| Compound | Symmetry | Method | ΔE$_f$ [eV per atom] | observed |
|---|---|---|---|---|
| La3Pd6Ga2 | Im-3m | r2SCAN meta-GGA | -0.84 | - |
| AlTa$_3$C | Cmcm, no. 63 | r²SCAN+rVV10 | -0.52 | - |
| A15 SnNb$_3$ | Pm-3n, no. 223 | DFT (PBEsol) | -0.21 | NbSn0.3333 (alloy, Pm-3n): formation enthalpy -21.59 kJ/mol (298 K, Knudsen effusion mass spectrometry at high temperature) |
| Pt$_2$SrAs$_2$ | P2$_1$/c, no. 14 | r²SCAN+rVV10 | -0.85 | - |
| Ba2PrGaSe5 | Cmc21 | r²SCAN+rVV10 | -1.91 | - |
| Ho$_2$O$_3$ | Ia-3, no. 206 | r2SCAN meta-GGA | -3.94 | formation enthalpy -1880.7 kJ/mol (C-type, 298 K) |
| GeSb$_3$Te$_6$ | R3, no. 146 | rev-vdW-DF2 | 0.03 | - |
| Fe$_{38}$O$_{39}$ | P-1, no. 2 | r²SCAN+U | -1.44 | - |